Simulation summary

1. CoAg (space group #187), (11-20) surface plane, thickness t = 8.1 Å: PBE mean distance to the nearest neighbour 2.478 Å, distance between the film's outermost nuclei 7.252 Å, shortest distance between two atoms 2.237 Å
2. TiMoN2 (space group #194): optB88-vdW density of states within about 0.4 eV of the Fermi level 0.544 states/eV per atom
3. Sc3Al2InN6 (space group Pmm2): PBEsol longitudinal speed of sound in a polycrystal 8.909 km/s, transverse speed of sound in a polycrystal 5.278 km/s, elastic Debye temperature 793.6 K
4. ordered SnSe0.75S0.25Te, two-dimensional structure: PBE work function 5.21 eV
5. Y3ScIn2N6 (space group #47), neutral In-site vacancy, 24-atom supercell: LDA (remark: doubtful: the moment doesn't fit the electron count, so bands are partly filled on this k-mesh) net spin moment of the cell 2.699 μB, largest spin moment on one atom 0.604 μB
6. GdErV2O8 (space group #119): r2SCAN (remark: doubtful: it includes the strain energy of another functional's geometry) energy of mixing from ErVO4 and GdVO4 in the I41/amd structure 2.685 meV/atom
7. AlTaO4 (space group Cmc21): PBE lattice constant a 3.637 Å, lattice constant b 16.11 Å, lattice constant c 5.020 Å, density 6.141 g/cm³, mean distance to the nearest neighbour 1.852 Å, mean distance from Ta to its 5 nearest neighbours 1.960 Å; vs observed: AlTaO4 (alumotantite, Pbcn): density 7.47 g/cm³
8. sinoite (Si2N2O), (110) surface plane, thickness t = 18.7 Å: LDA mean distance to the nearest neighbour 1.655 Å, distance between the film's outermost nuclei 17.12 Å, shortest distance between two atoms 1.600 Å
9. Ti2CN (space group #166), (11-20) surface plane, thickness t = 7.6 Å: vdW-DF work function 3.42 eV
10. Sn2Ge2H, two-dimensional structure: PBEsol density of states within about 0.2 eV of the Fermi level 0.024 states/eV per atom
11. Pt3Hg (space group #221), (111) surface plane, thickness t = 4.6 Å: PET-MAD-S 1.6 (machine-learned potential) surface energy 1.21 J/m2
12. GeSb2Te4 (space group #160): rev-vdW-DF2 formation energy -0.11 eV/atom; vs observed: GeSb2Te4 (layered tetradymite-like, R-3m): formation enthalpy -79.14 kJ/mol (298 K, silver-saturated, extrapolated from 455-505 K, EMF of galvanic cells)
13. Li3InGa (space group #160), (11-20) surface plane, thickness t = 6.8 Å: PBEsol computed band gap 0.00 eV
14. K2Se3 (space group #36), (110) surface plane, thickness t = 12.0 Å: PBE electron affinity 3.22 eV
15. rhombohedral perovskite LaGaO3, neutral La-site vacancy, 30-atom supercell, referenced to the pure elements: PBEsol formation energy 12.80 eV
16. SrAl2Si2 (space group P-3m1), In substituting for Si, 1 in 12: SevenNet-l3i5 (machine-learned potential) substitution energy 0.83 eV
17. TiCrN2 (space group #123): PBEsol lowest optical phonon at the zone centre (negative if imaginary) 147.2 cm⁻¹
18. GeS2, two-dimensional structure: PBEsol+D3(BJ) ionization energy 5.34 eV
19. MoSi (space group #198), (001) surface plane, thickness t = 9.8 Å: PBE mean distance to the nearest neighbour 2.501 Å, distance between the film's outermost nuclei 8.039 Å, shortest distance between two atoms 2.446 Å
20. AlVC2 (space group #160): LDA (remark: doubtful: it includes the strain energy of another functional's geometry) formation energy 0.19 eV/atom
21. ordered Ge0.5Si0.5O2 (space group #4), (001) surface plane, thickness t = 21.4 Å: PBEsol+D3(BJ) electron affinity 5.41 eV
22. GaAl3O6 (space group R3), Si substituting for Al (site 1 of 3), 16.7% Si: mBJ computed widest gap near the Fermi level 4.156 eV, computed gap between filled and empty levels 0.155 eV; vs observed: GaAl3O6 (alloy, R-3c): band gap 7.88 eV (film, XPS energy-loss onset)
23. ordered Cs0.5Rb0.5I, (11-20) slab, t_film ≈ 11 Å, surface ∥ parent {110}_cubic, outermost Rb → Tl: revPBE+D3(BJ) ionization energy 5.24 eV
24. CoCu (space group P-6m2), (11-20) surface, 8.6 Å film: PBEsol mean distance to the nearest neighbour 2.377 Å, distance between the film's outermost nuclei 7.411 Å, shortest distance between two atoms 2.289 Å